{"formula": "A7 Sb", "case": "(0001) biaxial strain, ε = -1%", "experiment": "unstrained Sb (R-3m): density 6.62 g/cm³ (as-cast); unstrained Sb (arsenic structure, R-3m): a = 4.31, c = 11.279 Å (299 K, X-ray diffraction)", "xc": "PBEsol", "lattice constant a [Å]": 4.281, "lattice constant c [Å]": 11.17, "density [g/cm³]": 6.845, "mean distance to the nearest neighbour [Å]": 2.924, "shortest distance from Sb to its first shell of neighbours [Å]": 2.924, "longest distance from Sb to its first shell of neighbours [Å]": 3.283}
{"formula": "Al3PAs2", "sg": "P3m1, No. 156", "case": "under 3 GPa pressure", "xc": "SevenNet-l3i5 (machine-learned potential)", "volume [Å³ per atom]": 21.7}
{"formula": "CoCl2", "sg": "P-3m1, No. 164", "xc": "vdW-DF-cx", "lowest optical phonon at the zone centre (negative if imaginary) [cm⁻¹]": 167.0}
{"formula": "Ni4Mn3Ge4", "sg": "Immm, No. 71", "xc": "PBE", "volume [Å³ per atom]": 13.7}
{"formula": "Sr2HfSiO6", "sg": "P4/mmm", "case": "at 5 GPa", "xc": "r2SCAN", "calculated smallest direct gap [eV]": 4.877}
{"formula": "Mn3SnO", "sg": "R-3m", "case": "on the lattice of Mn3SnC", "xc": "PBE", "mean distance to the nearest neighbour [Å]": 2.116, "mean distance from the O site to its 6 nearest neighbours [Å]": 1.964}
{"formula": "CrTiCN", "sg": "P4/mmm", "xc": "HSE06", "largest spin moment on one atom [μB]": 2.260}
{"formula": "BiAgSe2", "sg": "P3m1, No. 156", "experiment": "BiAgSe2 (R-3m): volume 24.77 Å³/atom (diffraction)", "xc": "SevenNet-l3i5 (machine-learned potential)", "remark": "doubtful: it relaxed to a cell whose proportions differ from the given one's by over 8%", "volume [Å³ per atom]": 32.8}
{"formula": "Co2LiNaO3", "sg": "P2_12_12_1, No. 19", "xc": "PBE+U", "lattice constant a [Å]": 6.114, "lattice constant b [Å]": 6.145, "lattice constant c [Å]": 8.770}
{"formula": "ordered Si0.5Ge0.5", "sg": "Ama2, No. 40", "case": "+2% strain applied along the [010] axis", "xc": "PBE", "energy relative to the unstrained cell [meV/atom]": 2.990, "uniaxial stress, positive in tension [GPa]": 2.116}
{"formula": "SrLaCuO4", "sg": "Cmmm", "xc": "PBEsol", "formation energy [eV per atom]": -2.35}
{"formula": "WTaS2Se2", "sg": "P-6m2, No. 187", "case": "-0.8% strain applied along the [11-20] axis", "xc": "PBE", "density of states within about 0.2 eV of the Fermi level [states/eV per atom]": 0.447}
{"formula": "Pt3Ti2Se10", "sg": "P-3m1, No. 164", "case": "(11-20) biaxial strain, ε = -1.5%", "xc": "PBE+D3(BJ)", "energy relative to the unstrained cell [meV/atom]": 3.464, "mean in-plane stress, positive in tension [GPa]": -1.786}
{"formula": "WSiC2", "sg": "P3m1, No. 156", "case": "(0001) biaxial strain, ε = +2.25%", "xc": "r2SCAN", "lowest optical phonon at the zone centre (negative if imaginary) [cm⁻¹]": 164.2}
{"formula": "AgLi3", "sg": "P6_3/mmc, No. 194", "xc": "TPSS", "density of states within about 0.2 eV of the Fermi level [states/eV per atom]": 0.355}
{"formula": "Al7Cu4Ni", "sg": "Pmmm, No. 47", "xc": "LDA", "remark": "doubtful: it includes the strain energy of another functional's geometry", "formation energy [eV per atom]": -0.15}
{"formula": "La5Pb3", "sg": "P63/mcm", "experiment": "formation enthalpy -577 kJ/mol (300 K, direct isoperibol calorimetry)", "xc": "SCAN", "remark": "doubtful: it includes the strain energy of another functional's geometry", "formation energy [eV per atom]": -0.78}
{"formula": "CuO", "sg": "P4_2/mmc, No. 131", "case": "(001) biaxial strain, ε = +1.5%", "xc": "revPBE", "density of states within about 0.2 eV of the Fermi level [states/eV per atom]": 0.562, "mean Fermi velocity [10⁵ m/s]": 2.947, "energy relative to the unstrained cell [meV/atom]": 2.603, "mean in-plane stress, positive in tension [GPa]": 2.623}
{"formula": "Sn3ZrS3Se5", "sg": "P3m1, No. 156", "xc": "rev-vdW-DF2", "hole mass (harmonic mean over directions) [m_e]": 0.685}
{"formula": "PtSnS4", "sg": "P2/m, No. 10", "case": "under 2 GPa pressure", "xc": "PET-OMat-S+D3(BJ) (machine-learned potential)", "lowest optical phonon at the zone centre (negative if imaginary) [cm⁻¹]": 102.6}
{"formula": "ZrPbO3", "sg": "Pm-3m, No. 221", "case": "under 5 GPa pressure", "experiment": "ZrPbO3 (cubic perovskite, Pm-3m) at ambient pressure: C11 180 GPa (single crystal, paraelectric phase, just above Tc, slightly clamped, Brillouin light scattering), C44 62.6 GPa (single crystal, paraelectric phase, close to the antiferroelectric transition temperature, Brillouin light scattering)", "xc": "rVV10", "shear modulus (Hill average) [GPa]": 84.64, "Young's modulus (Hill average) [GPa]": 219.5, "elastic constant C11 [GPa]": 341.4, "elastic constant C12 [GPa]": 98.76, "elastic constant C44 [GPa]": 66.29}
{"formula": "Ta2O5", "sg": "Cmmm", "case": "started as P2/m", "experiment": "Ta2O5 (orthorhombic): density 8.27 g/cm³", "xc": "PBEsol", "density [g/cm³]": 7.584, "mean distance to the nearest neighbour [Å]": 1.936, "lattice constant a [Å]": 3.845, "lattice constant b [Å]": 13.02, "lattice constant c [Å]": 3.866, "shortest distance from Ta to another atom [Å]": 1.903}
{"formula": "La2FeAlO6", "sg": "R-3", "case": "-1% biaxial strain in the (0001) plane", "xc": "PBEsol", "volume [Å³ per atom]": 10.7}
{"formula": "Ni6SiGe2", "sg": "P-6, No. 174", "xc": "PBEsol", "density of states within about 0.2 eV of the Fermi level [states/eV per atom]": 0.417}
{"formula": "SnSi3C2Ge2", "sg": "Cm", "case": "+2% uniaxial strain along [001]", "xc": "PBEsol", "lattice constant a [Å]": 11.86, "lattice constant b [Å]": 3.549, "lattice constant c [Å]": 6.439, "density [g/cm³]": 4.613, "mean distance to the nearest neighbour [Å]": 2.072, "shortest distance from C to its first shell of neighbours [Å]": 1.880}
{"formula": "Sr2ZrTiO6", "sg": "P4/mmm", "case": "P4/mmm order with 67% unlike pairs", "xc": "PET-OMat-S (machine-learned potential)", "volume [Å³ per atom]": 13.4}
{"formula": "ZrSiS", "sg": "P4/nmm, No. 129", "case": "(001) biaxial strain, ε = +1.2%", "xc": "MACE-MPA-0+D3(BJ) (machine-learned potential)", "energy relative to the unstrained cell [meV/atom]": 5.459, "mean in-plane stress, positive in tension [GPa]": 4.439}
{"formula": "hcp Ag", "case": "(10-10) biaxial strain, ε = +2.4%", "xc": "r2SCAN", "lowest optical phonon at the zone centre (negative if imaginary) [cm⁻¹]": 56.55}
{"formula": "CdSe", "case": "atomically thin sheet", "xc": "PBE", "remark": "doubtful", "electron affinity [eV]": 4.80}
{"formula": "Ga2AlSb3", "sg": "P3m1", "xc": "PET-MAD-S 1.6 (machine-learned potential)", "formation energy [eV per atom]": -0.24}
{"formula": "PdCo2", "sg": "P-3m1, No. 164", "xc": "PBE", "lattice constant a [Å]": 2.632, "lattice constant c [Å]": 6.314, "density [g/cm³]": 9.831, "mean distance to the nearest neighbour [Å]": 2.502}
{"formula": "Sn3S4Se2", "sg": "P-3m1, No. 164", "case": "(0001) biaxial strain, ε = +1.5%", "xc": "PBE+D3(BJ)", "hole mass (harmonic mean over directions) [m_e]": 0.594}